Computed values

Ru$_4$GeSi (#187)
functional: SevenNet-0 (machine-learned potential)
volume: 13.9 Å³ per atom

Pb$_4$S$_2$SeTe (#6)
functional: rev-vdW-DF2
electron effective mass: 0.38 electron masses

SrLi4CTe (R3m)
functional: PET-MAD-S 1.6 (machine-learned potential)
lowest optical phonon at the zone centre (negative if imaginary): 63.27 cm⁻¹

NaBiF2Cl2 (P4mm)
functional: PBE
lattice constant a: 4.031 Å
lattice constant c: 6.791 Å
density: 5.130 g/cm³
mean distance to the nearest neighbour: 2.578 Å

HfZr5N6 (P2/m)
functional: PBEsol
lattice constant a: 5.566 Å
lattice constant b: 3.212 Å
lattice constant c: 7.872 Å
density: 8.479 g/cm³
mean distance to the nearest neighbour: 2.258 Å
β of the conventional cell: 90.01 °

Sc$_2$Fe$_{17}$C$_3$ (#166)
functional: revTPSS
density of states within about 0.4 eV of the Fermi level: 0.858 states/eV per atom
spin polarisation near the Fermi level: -8.87 %
largest spin moment on one atom: 2.473 μB

cubic perovskite yttrium orthoaluminate, at 5 GPa
functional: LDA
volume: 9.5 Å³ per atom
measured: YAlO3 (P63/mmc) at ambient pressure: volume = 12.34 Å³/atom (diffraction)

SnPbO$_2$ (#36)
functional: vdW-DF-C09
calculated smallest direct gap: 1.395 eV

TaSbV$_2$O$_{10}$ (#75), biaxially strained by +0.8% in the (001) plane
functional: PBEsol
calculated band gap: 1.46 eV

KLaZr$_2$O$_6$ (#38)
functional: r²SCAN
remark: doubtful
electron effective mass: 0.81 electron masses

ZrPtGe (#216)
functional: LDA
remark: without LO-TO splitting
highest zone-center phonon: 217 cm⁻¹

FePtB2 (Pmc21)
functional: PBEsol
remark: without LO-TO splitting
highest zone-center phonon: 665 cm⁻¹

GeSi$_3$C$_3$Sn (#156), biaxially strained by +2% in the (0001) plane
functional: rev-vdW-DF2
lattice constant a: 3.282 Å
lattice constant c: 25.31 Å
density: 4.382 g/cm³
mean distance to the nearest neighbour: 2.012 Å
shortest distance from Sn to its first shell of neighbours: 2.065 Å
longest distance from Sn to its first shell of neighbours: 2.280 Å

Nb$_2$WMoS$_8$ (#25), +1% [100] uniaxial strain
functional: PBE+D3(BJ)
lattice constant a: 3.265 Å
lattice constant b: 11.93 Å
lattice constant c: 5.599 Å
density: 5.498 g/cm³
mean distance to the nearest neighbour: 2.419 Å
shortest distance from S to its first shell of neighbours: 2.407 Å

SnPtS2Se2 (P2/m)
functional: optB88-vdW
calculated smallest direct gap: 0.684 eV

Ti$_2$Ni$_2$Cu$_2$Al$_9$ (#156), +3.38% shear, axes [0001] and [11-20]
functional: PBEsol
density of states within about 0.4 eV of the Fermi level: 0.472 states/eV per atom
energy relative to the unstrained cell: 3.541 meV/atom
shear stress: 2.197 GPa

gamma′-TaCo$_3$
functional: PBEsol
density of states within about 0.2 eV of the Fermi level: 1.030 states/eV per atom
mean Fermi velocity: 2.469 10⁵ m/s

CdZnS$_2$ (#156), -2.4% [1-100] uniaxial strain
functional: PBEsol
lattice constant a: 3.873 Å
lattice constant c: 6.548 Å
density: 4.642 g/cm³
mean distance to the nearest neighbour: 2.363 Å
shortest distance from Zn to its first shell of neighbours: 2.311 Å
longest distance from Zn to its first shell of neighbours: 2.374 Å

Ta$_4$RuN$_5$ (#187)
functional: PET-OMat-S (machine-learned potential)
volume: 10.9 Å³ per atom

Ni3Ga (Pm-3m)
functional: CHGNet 0.3.0 (machine-learned potential)
volume: 11.4 Å³ per atom

NbW (#65), -1.5% [010] uniaxial strain
functional: optB88-vdW
density of states within about 0.2 eV of the Fermi level: 0.603 states/eV per atom
mean Fermi velocity: 7.803 10⁵ m/s
energy relative to the unstrained cell: 2.536 meV/atom
uniaxial stress, positive in tension: -3.176 GPa

Li2PbTeO6 (R3)
functional: SevenNet-l3i5 (machine-learned potential)
bulk modulus: 98 GPa

Cu$_2$BiSb (#187)
functional: BLYP
calculated band gap: 0.00 eV

WC-type tantalum nitride, +0.8% [1-100] uniaxial strain
functional: vdW-DF
lowest optical phonon at the zone centre (negative if imaginary): 492.5 cm⁻¹

wurtzite gallium nitride, biaxially strained by +1% in the (0001) plane
functional: HSE06+D3(BJ)
calculated smallest direct gap: 2.858 eV
measured: unstrained GaN (hexagonal, P63mc): band gap = 3.5 eV (0 K)

LaLuSe$_3$ (#11)
functional: r²SCAN
electron effective mass: 0.57 electron masses

delta′-NbN (P63/mmc)
functional: r²SCAN
remark: without LO-TO splitting
highest zone-center phonon: 664 cm⁻¹

NiAs-type manganese antimonide
functional: r²SCAN
remark: not the ground state
magnetic moment: 0.00 μB per atom
measured: saturation moment per atom = 1.75 μB

Hg$_2$AsI (#166)
functional: PBE
volume: 28.9 Å³ per atom

MoS$_2$ (molybdenum disulfide), freestanding sheet, biaxially strained in plane by +1%
functional: REBO (force field)
remark: without LO-TO splitting
highest zone-center phonon: 500 cm⁻¹

AuSn8Sb (C222), +1.5% biaxial strain in the (100) plane
functional: PET-OMAD-S (machine-learned potential)
energy relative to the unstrained cell: 2.075 meV/atom
mean in-plane stress, positive in tension: 0.816 GPa

Cr$_3$Fe$_3$Ni$_2$C$_2$ (#115), +1.6% [110] uniaxial strain
functional: PBEsol
remark: doubtful
mean transverse strain: -0.442 %